DFT results

TASK predicts that neutral $\mathrm{V_{Al}}$ (next to 3 N and 1 P) in In$_2$Al$_2$N$_3$P (space group Pm) (calculated in a cell of 32 atoms) has a density of states within about 0.4 eV of the Fermi level of 0.235 states/eV per atom.
DFT (r2SCAN) predicts that angelellite (Fe$_4$As$_2$O$_{11}$) (space group P-1) (remark: not the ground state) has an energy of formation of -1.50 eV per atom.
SevenNet-l3i5+D3(BJ) (machine-learned potential) gives TiP$_2$O$_6$F$_2$ (space group P-3m1) a volume of 13.0 Å³ per atom.
hybrid DFT (HSE06) predicts that neutral $\mathrm{V_{C}}$ (next to 3 Al and 3 Nb) in Al$_4$Nb$_3$C$_6$ (space group R-3m) (calculated in a cell of 52 atoms) has a density of states within about 0.4 eV of the Fermi level of 0.202 states/eV per atom.
DFT (r2SCAN) predicts that the (10-10) surface plane of Hf$_3$C$_2$N (space group P-3m1) (thickness t = 5.6 Å) has a surface energy of 4.06 J/m².
SevenNet-0 (machine-learned potential) gives NbPtNi$_4$ (space group F-43m) a shear modulus (Hill average) of 63.86 GPa, a Young's modulus (Hill average) of 174.3 GPa, an elastic constant C11 of 281.1 GPa, an elastic constant C12 of 182.8 GPa, an elastic constant C44 of 76.08 GPa and a highest zone-centre vibration of the computed cell of 384.5 cm⁻¹.
DFT (r2SCAN) gives $\mathrm{Ga_{V}}$ in D022 VAl$_3$ (1-in-9 replacement) a substitution energy of 2.88 eV.
DFT (r2SCAN) predicts that $\mathrm{Hf_{Ti}}$ in TiIrSi (space group Pnma) (x_Hf = 12.5%) has a density of states within about 0.4 eV of the Fermi level of 0.588 states/eV per atom.
PET-OMAD-S+D3(BJ) (machine-learned potential) gives Zn$_5$In$_2$Se$_8$ (space group I-4m2) a volume of 23.4 Å³ per atom.
PET-OMat-S+D3(BJ) (machine-learned potential) gives neutral $\mathrm{V_{Ga}}$ (site 1 of 4) in In$_4$Ga$_4$SSe$_7$ (space group P1) (32-atom simulation cell, with respect to the elemental phases) a defect formation energy of 1.99 eV.
PET-MAD-S 1.6 (machine-learned potential) gives neutral $\mathrm{Nb_{W}}$ in NbW$_2$Mo$_8$ (space group C2/m) (33-atom simulation cell, with respect to the elemental phases) a defect formation energy of -0.26 eV.
M06-HF predicts that chalcopyrite AgAlS$_2$ has a theoretical band gap of 8.20 eV. Measurements on it find a band gap of 3.19 eV (single crystal, 300 K, thermoreflectance).